## barium pernitride (BaN2) (C2/c, no. 15)
PBEsol results
volume: 17.8 Å³ per atom
experiment: volume = 18.37 Å³/atom (295 K, diffraction)

## TaNbW2O8 (Pm)
PBEsol results
volume: 11.3 Å³ per atom

## CsGeCl3 (R3m)
LDA results
volume: 26.9 Å³ per atom

## Ag2PbGeTe4 (Ama2, no. 40)
r2SCAN results
volume: 31.7 Å³ per atom

## Mn-Fe-Co compound MnFe2Co (R-3m, no. 166), uniaxial strain ε = -2% along [11-20]
MEAM (force field) results
volume: 11.7 Å³ per atom

## Au-In-Sn compound Au9InSn2 (P2, no. 3), +1.2% biaxial strain parallel to (001)
r2SCAN results
volume: 19.0 Å³ per atom

## ordered PbTe0.25Se0.75 (Pm-3m, no. 221)
GFN1-xTB (tight binding) results
volume: 27.2 Å³ per atom

## lithium manganese(III) oxide (LiMnO2) (P-1, no. 2)
MACE-MPA-0+D3(BJ) (machine-learned potential) results
volume: 9.6 Å³ per atom
experiment: LiMnO2 (Pmmn): volume = 9.17 Å³/atom (diffraction)

## aluminum phosphide (AlP) (R-3m, no. 166)
SevenNet-0 (machine-learned potential) results
volume: 21.7 Å³ per atom

## rutile TiO2 (P42/mnm), -3% biaxial strain in the (001) plane
PBEsol results
volume: 10.0 Å³ per atom
experiment: unstrained TiO2 (P42/mnm): volume = 10.39 Å³/atom (diffraction)

## Si7Ge3Sn4 (R3m, no. 160), external pressure of 1.5 GPa
PET-OMAD-S (machine-learned potential) results
volume: 23.7 Å³ per atom

## Ge2HfSiN4O2 (P1, no. 1), uniaxial strain ε = +1% along [010]
PBE results
volume: 15.2 Å³ per atom

## wurtzite zinc sulphide (P63mc, no. 186), +1% biaxial strain parallel to (0001)
SevenNet-0 (machine-learned potential) results
volume: 20.5 Å³ per atom
experiment: unstrained ZnS (P63mc): volume = 19.81 Å³/atom (diffraction)

## ordered Ga0.5Al0.5P (Cm, no. 8), uniaxial strain ε = -1.2% along [010]
SevenNet-l3i5 (machine-learned potential) results
volume: 20.7 Å³ per atom

## ordered Zr0.5Ti0.5O2 (Cmmm, no. 65), uniaxial strain ε = +0.75% along [010]
PBEsol results
volume: 11.6 Å³ per atom

## GaB2N2P (P3m1, no. 156)
PBEsol results
volume: 9.7 Å³ per atom

## ordered W0.5Mo0.5Ge0.5Si1.5 (Amm2, no. 38), uniaxial strain ε = +3% along [100]
PBE results
volume: 14.4 Å³ per atom

## ordered SnS0.25Se0.25Te0.5 (P2/m, no. 10), +1.5% biaxial strain parallel to (001)
rev-vdW-DF2 results
volume: 30.6 Å³ per atom

## magnesium zinc oxide (MgZn2O3) (C2, no. 5)
rigid-ion Morse (force field) results
volume: 11.8 Å³ per atom

## cubic GeTe (Fm-3m)
LDA results
volume: 25.0 Å³ per atom
experiment: volume = 27.27 Å³/atom (diffraction)

## Ge3SeTe2 (C2/m), at 4 GPa
r2SCAN results
volume: 23.5 Å³ per atom

## ordered NiSi0.25Ge0.75 (Pmn21, no. 31), uniaxial strain ε = -3% along [001]
PBEsol results
volume: 12.7 Å³ per atom

## ordered Ti2In0.5Al0.5C (P-6m2, no. 187)
PET-OMat-S (machine-learned potential) results
volume: 14.6 Å³ per atom

## α-diplatinum silicide, +2.4% biaxial strain parallel to (110)
MACE-MPA-0 (machine-learned potential) results
remark: doubtful
volume: 16.0 Å³ per atom
experiment: unstrained Pt2Si (I4/mmm): volume = 15.49 Å³/atom (diffraction)

## ordered Hf0.75Ti0.25N (I4/mmm, no. 139)
PBE results
volume: 11.2 Å³ per atom

## Ag-Cd compound Ag2Cd (I4/mmm, no. 139), -0.75% biaxial strain parallel to (001)
vdW-DF-cx results
volume: 17.8 Å³ per atom

## AgPbLaTeO6 (F-43m, no. 216)
PBE results
volume: 14.7 Å³ per atom

## ordered In0.5Ga0.5Sb0.25As0.75 (R3m, no. 160)
PBE results
volume: 28.3 Å³ per atom

## ordered Si0.5Ge0.5 (P63/mmc, no. 194)
PBEsol results
volume: 17.7 Å³ per atom

## W-Mo-Al compound WMo2Al (Ama2, no. 40), uniaxial strain ε = -1.2% along [001]
PBEsol results
volume: 14.9 Å³ per atom

## W2MoS3Se3 (Cm), +0.8% biaxial strain in the (001) plane
PET-OMat-S+D3(BJ) (machine-learned potential) results
volume: 19.0 Å³ per atom

## Al3P2As (P-3m1), +1% biaxial strain in the (0001) plane
MACE-MPA-0 (machine-learned potential) results
volume: 17.1 Å³ per atom